{"compound": "4H-Ge", "system": "started as P63/mmc", "method": "PET-OMAD-S (machine-learned potential)", "volume [Å³/atom]": 22.8, "measured": "Ge (Fd-3m): volume 22.64 Å³/atom (298 K, diffraction)"}
{"compound": "BaCu2As2", "space_group": "P4/mmm", "method": "PBEsol+SOC", "density of states within about 0.2 eV of the Fermi level [states/eV per atom]": 0.417}
{"compound": "ZnMoO4", "space_group": "I41/a", "method": "TM", "volume [Å³/atom]": 11.0, "measured": "ZnMoO4 (P-1): volume 14.27 Å³/atom (diffraction)"}
{"compound": "AgBO2", "space_group": "C2/c", "method": "HSE06+D3", "calculated band gap [eV]": 3.26}
{"compound": "Ti2S", "space_group": "P63/mmc", "method": "mBEEF", "formation energy [eV/atom]": -1.01}
{"compound": "Ca2Nb2O7", "space_group": "Cmc21", "system": "on the lattice of Sr2Nb2O7", "method": "LDA", "calculated smallest direct gap [eV]": 3.062}
{"compound": "ZrSe3", "space_group": "P21/m", "system": "-1.5% biaxial strain in the (001) plane", "method": "r2SCAN+D3(BJ)", "longest distance from Zr to its first shell of neighbours [Å]": 2.851, "strain normal to the (001) plane [%]": 0.781}
{"compound": "AsSeCl", "space_group": "P21/m", "method": "r2SCAN", "remark": "doubtful: it includes the strain energy of another functional's geometry", "formation energy [eV/atom]": -0.39}